Simulation summary

Calculations on trigonal AgAlS2 (space group #156) (-1% uniaxial deformation along [11-20]) with WC yield a volume of 18.1 Å³ per atom. As measured, unstrained AgAlS2 (P3m1) has a volume of 18.14 Å³/atom (diffraction).
With r2SCAN, we obtain for orthorhombic Mn3NP (space group #63) (AFM stacking of FM (100) layers) a volume of 12.1 Å³ per atom.
Calculations on monoclinic Sc6As4SeS (space group #5) with r2SCAN yield a volume of 20.1 Å³ per atom.
Calculations on Zn6SSe4Te (space group P3m1) with MACE-MPA-0 (machine-learned potential) yield a volume of 24.1 Å³ per atom.
With PET-OMAD-S+D3(BJ) (machine-learned potential), we obtain for tetragonal Sr2SnO4 (space group #138) (+1% uniaxial deformation along [001]) a volume of 14.5 Å³ per atom.
With HSE06+D3(BJ), we obtain for monoclinic HfZrTi2S4Se4 (space group #12) (external pressure of 2 GPa) a volume of 20.0 Å³ per atom.
Calculations on monoclinic Ca5Au2 (space group #15) with r2SCAN yield a volume of 31.8 Å³ per atom. Experimentally, Ca5Au2 (C2/c) has a volume of 31.50 Å³/atom (diffraction).
With MEAM (force field), we obtain for orthorhombic Mg5Y (space group #65) a volume of 24.1 Å³ per atom.